| Compound | Symmetry | Case | Theory | Remark | Result | measured |
|---|---|---|---|---|---|---|
| double perovskite strontium copper tellurate | - | - | HSE06 hybrid DFT | - | enthalpy of formation -1.87 eV atom⁻¹ | - |
| Ca<sub>2</sub>InSbO<sub>6</sub> | No. 146 | - | HSE06 hybrid DFT | - | calculated min. direct gap 4.08 eV; calculated band gap with SOC 3.95 eV | Ca2InSbO6 (P21/c): band gap = 4.5 eV (powder, diffuse reflectance) |
| Gd2BiO2 | I4/mmm | - | r2SCAN meta-GGA | - | volume per atom 20.8 A^3/atom | - |
| Sr3IrN3 | P63/m | (21-30) surface | r2SCAN meta-GGA | - | workfunction 2.22 eV | - |
| Rh<sub>7</sub>In (110) surface | No. 225 | - | r2SCAN meta-GGA | - | surface energy per unit area 2.18 J/m^2 | - |
| LiCr<sub>2</sub>Mo<sub>3</sub>O<sub>12</sub> | No. 14 | - | r2SCAN+U | - | bulk modulus K 37 GPa | - |
| Ti<sub>3</sub>Se<sub>4</sub> | No. 176 | - | r2SCAN meta-GGA | - | bulk modulus K 56 GPa | - |
| CaScMn<sub>4</sub>Si<sub>4</sub> | No. 123 | - | r2SCAN meta-GGA | - | volume per atom 16.5 A^3/atom | - |
| Li2NiSiO4 | Pmn21 | - | r2SCAN+U | - | bulk modulus K 100 GPa | - |
| Cs<sub>3</sub>NbCl<sub>8</sub> | No. 186 | - | HSE06 hybrid DFT | - | calculated min. direct gap 1.91 eV | - |
| Cd<sub>3</sub>Al<sub>2</sub>Se<sub>6</sub> | No. 146 | - | HSE06 hybrid DFT | - | calculated E<sub>g</sub> 2.39 eV | - |
| Ta<sub>4</sub>Nb<sub>2</sub>C<sub>5</sub> | No. 12 | - | r2SCAN meta-GGA | - | calculated E<sub>g</sub> 0.00 eV | - |
| Mn<sub>3</sub>Ga<sub>2</sub>Al<sub>2</sub> | No. 139 | - | r2SCAN meta-GGA | - | enthalpy of formation -0.20 eV atom⁻¹ | - |
| BaLa2Se4 | I-42d | - | HSE06 hybrid DFT | - | volume per atom 28.5 A^3/atom | - |
| NbRhSb | F-43m | (331) surface | r2SCAN meta-GGA | - | surface energy per unit area 1.17 J/m^2 | - |
| Ti<sub>6</sub>Ga<sub>2</sub>N | No. 164 | - | r2SCAN meta-GGA | - | crystallographic density D<sub>x</sub> 5.50 g cm⁻³; E<sub>compound</sub> − E<sub>competing</sub> phases 27 meV atom⁻¹; crystal binding energy relative to isolated atoms 5.07 eV atom⁻¹; total density of states (TDOS) at E<sub>F</sub> 0.41 per eV per atom | - |
| chalcopyrite MgSiAs2 | I-42d | - | r2SCAN meta-GGA | - | rigidity modulus 32 GPa; modulus of elasticity in tension 83 GPa | - |
| Li<sub>4</sub>ZnN<sub>2</sub> | No. 166 | - | r2SCAN meta-GGA | - | crystallographic density D<sub>x</sub> 2.81 g cm⁻³; E<sub>compound</sub> − E<sub>competing</sub> phases -60 meV atom⁻¹; crystal binding energy relative to isolated atoms 2.96 eV atom⁻¹ | - |
| SrMgO2 | Pnma | (100) surface | r2SCAN meta-GGA | - | surface energy per unit area 1.17 J/m^2 | - |
| hauerite (MnS<sub>2</sub>) | - | - | r2SCAN meta-GGA | - | highest magnetic moment on any atom 4.28 Bohr magnetons; volume magnetization μ<sub>0M</sub> 0.00 T; FM stabilisation energy against the most favourable competing order -115 meV per magnetic atom | ordered moment = 5 μB (pyrite, for Mn) |
| Ti<sub>2</sub>Ni | No. 227 | double counting: fixed, bands: pbesol, kelvin: 600 | PBEsol+DMFT at 600 K with a fixed double counting | - | magnetic-ion contribution to the states at the poorer edge of the DMFT gap (0 if there is no gap or a wide band sets it) 0.00 % | - |
| PrPdBi | F-43m | (110) surface | r2SCAN meta-GGA | - | surface energy per unit area 1.05 J/m^2 | - |
| Cu2O | Pn-3m | - | r2SCAN meta-GGA | the crystal is unstable | reaction energy for O<sub>2</sub> evolution 2.92 eV per molecule | - |
| Al<sub>3</sub>CrO<sub>6</sub> | No. 146 | - | r2SCAN+U | - | volume per atom 8.8 A^3/atom | - |